DFT results

| crystal | space group | case | expt. | method | remark | result |
|---|---|---|---|---|---|---|
| GaInSbAs | R3m, #160 | (112̄0) slab, 4.3-Å-thick slab | - | vdW-DF2 | - | calculated min. direct gap 1.553 eV |
| GaIn₂Sc₂N₅ | R3m, #160 | neutral Ga on the In site (Ga_In) (site 2 of 2), supercell size: 30 atoms, reference: pure elements | - | DFT-PBE | doubtful: it includes the strain energy of another functional's geometry | ΔEf -0.83 eV |
| CuPt-ordered In₂AsSb | R3m, #160 | - | - | DFT-PBEsol | - | formation enthalpy -0.11 eV atom⁻¹ |
| Ta₂LiKO₆ | R3, #146 | - | - | DFT-r2SCAN | doubtful: it includes the strain energy of another functional's geometry | formation enthalpy -2.90 eV atom⁻¹ |
| WSSe | P3̄m1, #164 | - | WSSe (alloy, P63/mmc): optical gap = 1.77 eV (1 layer, micro-photoluminescence peak) | WC | - | calculated min. direct gap 1.706 eV |
| ZnMgO₂ | R3̄m, #166 | (112̄0) slab, 7.6-Å-thick slab | - | PET-OMAD-S+D3(BJ) (machine-learned potential) | - | γ_surf 2.45 J/m^2 |
| HfSiC₂ | R3m, #160 | - | - | HSE06@PBE | - | calculated largest energy gap near the Fermi level 2.055 eV; calculated energy gap between occupied and unoccupied states 2.055 eV |
| Sn₅Mg₂GeO₈ | Pm, #6 | - | - | WC | - | calculated energy gap 0.71 eV |
| smithsonite (ZnCO₃) | R3̄c, #167 | neutral C self-interstitial (Cᵢ), supercell size: 40 atoms, reference: pure elements | - | DFT (LDA) | doubtful: it includes the strain energy of another functional's geometry | ΔEf 4.57 eV |
| Ti₃ZrO₈ | P2/m, #10 | neutral vacancy on the O sublattice (V_O) (site 2 of 4), supercell size: 48 atoms, reference: pure elements | - | r²SCAN+rVV10 | - | ΔEf 5.34 eV |
| L12 Pb₃Na | - | (111) slab, 8.4-Å-thick slab | - | DFT-PBEsol | - | work function φ 3.72 eV |
| Nb₂Hf₄CN₅ | P3m1, #156 | Sn substituting for Nb (Sn_Nb) (next to 3 C and 3 N), 25% Sn doping | - | DFT-r2SCAN | - | mean density of states in a window of roughly ±0.4 eV centred on EF 0.265 states/eV per atom |